| formula | symmetry | system | functional | remark | result | experiment |
|---|---|---|---|---|---|---|
| In3GaAsPSb2 | Cm | -1% isotropic strain within the (001) plane | HISS | - | calculated direct gap E_g,dir 0.522 eV; total energy per atom referenced to zero strain 1.906 meV/atom; direction-averaged in-plane stress σ_ip (positive for tension) -1.091 GPa | - |
| CaPtGe | Imm2 | under 1.5 GPa pressure | HSE06 | - | D(E) averaged from about 0.2 eV below to about 0.2 eV above E_F 0.301 states/eV per atom | - |
| MgZnO2 | P4/nmm | 4 + 4 superlattice | G0W0+BSE | - | RI at 589 nm (incl. excitons) 1.889 | - |
| rock-salt SrS | Fm-3m | +1.6% uniaxial strain along [111] | r2SCAN | - | cell length a 6.062 angstrom; volumetric mass density 3.570 g/cm³; average nearest-neighbor distance 3.031 angstrom; shortest S–neighbor distance in the first coordination shell 3.031 angstrom; maximum first-shell S–neighbour separation r_max 3.031 angstrom; average strain perpendicular to the loading direction -0.428 % | unstrained SrS (Fm-3m): a = 6.02 Å; unstrained SrS (NaCl type, Fm-3m): density 3.7 g/cm³ |
| SrCaMgPAs | Cmc2_1 | - | MACE-MPA-0 (machine-learned potential) | - | lowest optical-branch frequency at the BZ center (negative for an imaginary mode) 75.90 cm^-1 | - |
| LaIrZn | P-6m2 | - | r2SCAN | doubtful | Fermi velocity averaged over the Fermi surface 3.779 10⁵ m/s | - |
| copper aluminum disulfide | P6_3/mmc | uniaxially strained by +1.2% along [11-20] | PBEsol | - | total energy per atom referenced to zero strain 0.736 meV/atom; uniaxial stress (+ tensile, − compressive) 1.147 GPa | - |
| LaYIr2B2N2 | P4mm | - | PBEsol | without LO-TO splitting | maximum zone-center phonon frequency (no LO-TO splitting) 959 cm^-1 | - |
| indium monosulfide | C2/m | - | HSE06+D3(BJ) | - | V/N 25.4 Å³ per atom | InS (Pnnm): volume 23.29 Å³/atom (diffraction) |
| VInSbF6 | P3 | - | r2SCAN+rVV10 | - | magnetization M 0.33 μB/atom | - |
| Rb2Ga2SeTe3 | C2 | - | r2SCAN+D3(BJ)+SOC | - | formation energy from the elements -0.87 eV/atom | - |
| tungsten digermanide | I4/mmm | uniaxially strained by -0.75% along [100] | HSE06 | - | lowest optical-branch frequency at the BZ center (negative for an imaginary mode) 170.3 cm^-1 | - |